Calculated properties

[PET-OMAD-S (machine-learned potential)] BaCuGa4Pt2 (space group #166): atomic volume = 18.7 Å³/atom
[r²SCAN] Zr2CoSi2 (space group C2/m): atomic volume = 15.9 Å³/atom
[MACE-MPA-0 (machine-learned potential)] BaCu2O3 (space group #10): atomic volume = 15.5 Å³/atom
[GGA-PBEsol] O6SbSr2Y (space group #148): atomic volume = 14.0 Å³/atom
[r²SCAN+D3(BJ)-ATM] As3B2In2P (space group #8): atomic volume = 19.5 Å³/atom
[MACE-MPA-0 (machine-learned potential)] FeGe3V4 (space group #140): atomic volume = 13.4 Å³/atom
[GGA-PBEsol] Sc3AuAl2 (space group P4/mmm): atomic volume = 18.9 Å³/atom
[rigid-ion Morse (force field)] Ba2TiSnO6 (space group Fm-3m): atomic volume = 13.4 Å³/atom
[MACE-MPA-0 (machine-learned potential)] Mg2SeTe (space group #122): atomic volume = 30.3 Å³/atom
[MACE-MPA-0 (machine-learned potential)] Pd5Zn (space group #123): atomic volume = 15.1 Å³/atom
[r²SCAN] orthorhombic calcium titanium trioxide (space group #62): atomic volume = 11.2 Å³/atom; vs measured: volume 11.18 Å³/atom (298 K, diffraction)
[r²SCAN] Mo2Ru5 (space group R-3m): atomic volume = 14.2 Å³/atom
[GGA-PBEsol] YWO4 (space group Cmmm): atomic volume = 12.8 Å³/atom
[GGA-PBEsol] Nb2VW (space group #225): atomic volume = 15.9 Å³/atom
[GGA-PBEsol] Cd3ZnS4 (space group R3m): atomic volume = 23.3 Å³/atom
[r²SCAN] MoRhTi3 (space group #63): atomic volume = 15.4 Å³/atom
[r²SCAN] N2SeZr2 (space group #194): atomic volume = 15.3 Å³/atom
[GGA-PBEsol] Nb5RhTa4 (space group #123): atomic volume = 17.2 Å³/atom
[r²SCAN+D3(BJ)] AgO7S2Ta (space group #63): atomic volume = 13.5 Å³/atom
[HSE06+D3] Bi6SeS5Te3 (space group Cm): atomic volume = 29.5 Å³/atom
[PET-OMat-S (machine-learned potential)] Cd4MgSSe2Te2 (space group #12): atomic volume = 24.9 Å³/atom
[r²SCAN] Hf2Ti2N3 (space group C2/m): atomic volume = 12.0 Å³/atom
[SevenNet-l3i5 (machine-learned potential)] LiCaInF6 (space group P3): atomic volume = 11.5 Å³/atom
[HSE] BaCsH6Ir (space group #216): atomic volume = 16.3 Å³/atom